With r2SCAN meta-GGA, we obtain for wurtzite lithium chloride a volume of 20.5 Å³/atom. Experiment gives LiCl (Fm-3m) a volume of 17.00 Å³/atom (diffraction).